First-principles data

Compound, Symmetry, System, Method, Remark, Result, lab value
CuLuO2, "P63/mmc, hexagonal", -, optB88-vdW, -, formation energy -2.60 eV per atom, -
Sn2Ge3C, "P3m1, trigonal", -1.2% biaxial strain in the (10-10) plane, MACE-MPA-0 (machine-learned potential), -, "energy relative to the unstrained structure 2.071 meV/atom; average in-plane normal stress (+ tensile, − compressive) -1.229 GPa", -
AlGaBP3, "C2221, orthorhombic", on the lattice of GaAlBAs3, LDA, -, computed minimum direct band gap 1.330 eV, -
MoAl2Ba3O9, "P-3m1, trigonal", -, LDA, doubtful: it includes the strain energy of another functional's geometry, formation energy -3.10 eV per atom, -
calcite-type magnesium carbonate, -, at 5 GPa, PET-OMAD-S (machine-learned potential), without LO-TO splitting, highest optical phonon frequency at Γ 1458 cm^-1, "MgCO3 (R-3c) at ambient pressure: highest zone-centre phonon 1446 cm⁻¹ (single crystal, Raman)"
ordered Mg0.6Zn0.4Se, "R-3m, rhombohedral", -, r²SCAN, -, orientationally averaged effective hole mass (harmonic average) 0.599 m_e, -
PbGe3, "I-42d, tetragonal", on the lattice of SnGe3, GGA-PBEsol, -, density of states N(E) averaged over approximately E_F ± 0.2 eV 0.065 states/eV per atom, -
γ-magnesium orthosilicate, -, -, SCAN+rVV10, -, atomic volume 9.2 Å³/atom, volume 9.36 Å³/atom (diffraction)
ordered Cs0.5Rb2.5AuBr2, "C2/m, monoclinic", "-1.5% biaxial strain in the (001) plane, other dimensions held", r²SCAN, -, ⟨d_NN⟩ 3.413 Å; d_min(Rb–first shell) 3.392 Å; maximum distance from Rb to its first-shell neighbors 3.483 Å, -
Ni2V3Nb, "Fmm2, orthorhombic", on the lattice of Ta3NbNi2, r2SCAN+rVV10, -, density of states N(E) averaged over approximately E_F ± 0.2 eV 1.189 states/eV per atom, -
orthorhombic zinc germanium nitride, -, +2.25% biaxial strain in the (001) plane, SOGGA11, -, atomic volume 11.7 Å³/atom, unstrained ZnGeN2 (Pna21): volume 11.40 Å³/atom (diffraction)
CdTi2, "I4/mmm, tetragonal", on the lattice of Ti2Ir, BEEF-vdW, without LO-TO splitting, highest optical phonon frequency at Γ 336 cm^-1, -
SnCaAg2Se4, "I-42m, tetragonal", -, r2SCAN+rVV10, -, formation energy -0.71 eV per atom, -
Cd2Mn2SeTe3, P3m1, -, PET-OMat-S (machine-learned potential), not the ground state, modulus of rigidity (Hill average) 12.84 GPa; Young's modulus E in the Hill approximation 34.60 GPa; stiffness matrix element C11 56.85 GPa; stiffness matrix element C12 33.03 GPa; stiffness matrix element C13 23.53 GPa; stiffness matrix element C33 65.74 GPa, -
In3AlN3P, Cm, -, MS-B86bl, -, computed band gap 0.36 eV, -
SrNiSn3, I4mm, -, MS-B86bl, -, computed band gap 0.00 eV, "band gap 0 eV (a metal, no gap)"
Pd2YGe2, "I4/mmm, tetragonal", -, WC, -, density of states N(E) averaged over approximately E_F ± 0.2 eV 0.527 states/eV per atom, -
SnCsH, "P21/m, monoclinic", -, GGA-PBEsol, -, formation energy -0.25 eV per atom, -
RhLa2C, "Immm, orthorhombic", -, PBEsol+DMFT, -, largest persistent d-electron local moment in the paramagnet 0.053 μB; maximum instantaneous local moment of a d shell 1.272 μB; quasiparticle mass enhancement 1.029, -
GaV3O6, "R3, rhombohedral", -, HSE06, -, atomic volume 10.0 Å³/atom, -
ordered InP0.875As0.125, "P3m1, trigonal", -, r²SCAN, -, average electron effective mass 0.07 m_e, -
AlCuAg, "Cc, monoclinic", -, PET-OMat-S (machine-learned potential), -, modulus of rigidity (Hill average) 36.18 GPa; Young's modulus E in the Hill approximation 97.84 GPa; Hill-averaged Poisson ratio 0.352; polycrystalline longitudinal sound velocity 4.617 km/s; isotropic aggregate V_S 2.206 km/s; elastic Debye temperature θ_D 301.0 K, -
InCu2Co, "P4/mmm, tetragonal", on the lattice of PdCu2In, r²SCAN, -, magnetic moment per atom 0.46 μB per atom, -
Cs2PbF6, P-3m1, -, vdW-DF3-opt2, -, atomic volume 19.5 Å³/atom, -